DFT results

At the B3LYP level, GdVO4 (I41/amd) shows an energy of formation of -3.3 eV/atom.

According to BLYP, B2 YMg (Pm-3m) has an energy of formation of -0.1 eV/atom. In experiments on it, the formation enthalpy is -25.3 kJ/mol, or -0.131 eV per atom (by calorimetry).

At the r²SCAN+rVV10 level, tetragonal Ba1 Mn2 Sb2 (I4/mmm) shows an energy of formation of -0.7 eV/atom.

According to r²SCAN+D3, Cu2Sb-type Mn2Sb (remark: D3 may have made this false) has an energy of formation of -0.2 eV/atom. Experimentally, it has a formation enthalpy of -7.8 kcal/mol (298 K).

According to DFT (PBE), fluorite-type LaH2 (Fm-3m) has an energy of formation of -0.6 eV/atom. Measurements on it find a formation enthalpy of -190 kJ/mol.

At the BEEF-vdW, with its ensemble's spread level, NiAs-type PtPb shows an energy of formation of -0.2 eV/atom. Experimentally, it has a formation enthalpy of -69 kJ/mol, or -0.36 eV per atom (give or take 0.034, by direct synthesis calorimetry).

At the r2SCAN meta-GGA level, L12 Ni3Si shows an energy of formation of -0.4 eV/atom. Experiment gives Ni3Si (Pm-3m) a formation enthalpy of -0.386 eV/atom (298 K).

At the rVV10 level, cubic Ca1 F2 (Fm-3m) shows an energy of formation of -4.1 eV/atom. Experiment gives Ca1 F2 (Fm-3m) a formation enthalpy of -291.5 kcal/mol (fluorite).

At the PBE+D3 level, alpha-BeH2 (Ibam) shows an energy of formation of 0.0 eV/atom. As measured, BeH2 (amorphous) has a formation enthalpy of -19 kJ/mol.

According to revPBE+D3, cubic Y2O3 has an energy of formation of -3.6 eV/atom. When it is measured, the formation enthalpy is -1900 kJ/mol, or -3.9 eV/atom (298 K).

According to optB86b-vdW, monoclinic WO3 (P21/c) has an energy of formation of -2.3 eV/atom. Measurements on it find a formation enthalpy of -842.9 kJ/mol.

According to PET-OMat (a learned potential that was trained on PBE), at its own relaxed structure and not DFT's, tetragonal Ge3 Ta5 (I4/mcm) has an energy of formation of -0.3 eV/atom.

According to DFT (PBEsol), AlB2-type ZrB2 (P6/mmm) has an energy of formation of -1.1 eV/atom. In the lab, it shows a formation enthalpy of -326.6 kJ/mol (hexagonal, 298 K).

At the DFT (PBEsol) level, monoclinic Eu1 K1 P1 Se4 (P2_1/m) shows an energy of formation of -1.0 eV/atom.

At the revPBE level, δ-NaAsSe2 shows an energy of formation of -0.5 eV/atom.

According to r²SCAN, corrected for spin-orbit coupling, monoclinic O4 Os1 (C2/c) has an energy of formation of -1.0 eV/atom. In experiments on it, the formation enthalpy is -386 kJ/mol (298 K).

At the HSE06+D3 level, CoSb2O6 (P42/mnm) (remark: D3 may have made this false) shows an energy of formation of -1.5 eV/atom.

According to r²SCAN+D3, tetragonal scheelite BiVO4 (I4_1/a) has an energy of formation of -2.1 eV/atom.

At the BEEF-vdW level, tetragonal Cs5 P5 Se12 (P-4) shows an energy of formation of -0.6 eV/atom.

According to PBE+U, orthorhombic Ni1 O4 S1 (Cmcm) has an energy of formation of -1.6 eV/atom. Measurements on it find a formation enthalpy of -873 kJ/mol (powder, 298.15 K, calorimetry).

According to optB86b-vdW, α-AgGaO2 has an energy of formation of -1.4 eV/atom.

At the HSE06 hybrid DFT level, zincblende BP shows an energy of formation of -0.5 eV/atom. In experiments on it, the formation enthalpy is -27.6 kcal/mol (cubic, 298 K).

At the revPBE+D3 level, Li3Al2 (R-3m) shows an energy of formation of -0.2 eV/atom.

At the DFT (PBEsol) level, monoclinic Al6 Be1 O10 (P2_1/c) shows an energy of formation of -3.1 eV/atom. Measurements on Al6 Be1 O10 (phase not stated) find a formation enthalpy of -1344.9 kcal/mol (298 K).